First-principles data

ordered Zn2Se0.5S0.5Po [I-4], +1% uniaxial strain along [110]
functional: HSE06
remark: without LO-TO splitting
ω_max(Γ): 274 cm^-1

Heusler MnCo2Si [Fm-3m], +0.5% biaxial strain in the (001) plane
functional: PET-OMat-S (machine-learned potential)
remark: without LO-TO splitting
ω_max(Γ): 303 cm^-1

ordered Sn0.4Si0.6 [R3m]
functional: r2SCAN
remark: without LO-TO splitting
ω_max(Γ): 458 cm^-1

ordered Mg0.4Zn0.6S [I-4m2], on the lattice of Mg2Zn3Se5
functional: r2SCAN
remark: without LO-TO splitting
ω_max(Γ): 362 cm^-1

ZrS2 [R-3m], +1% biaxial strain in the (0001) plane
functional: LDA
remark: without LO-TO splitting
ω_max(Γ): 342 cm^-1
experiment: unstrained ZrS2 (P-3m1): highest zone-centre phonon 335 cm⁻¹ (Raman at room temperature)

TlSiTe3 [C2/m]
functional: r2SCAN+rVV10
remark: without LO-TO splitting
ω_max(Γ): 452 cm^-1

GePb2Te3 [P-3m1], at 4 GPa
functional: HSE06
remark: without LO-TO splitting
ω_max(Γ): 157 cm^-1

CaCu2SiTe4 [I-42m]
functional: HSEsol
remark: without LO-TO splitting
ω_max(Γ): 378 cm^-1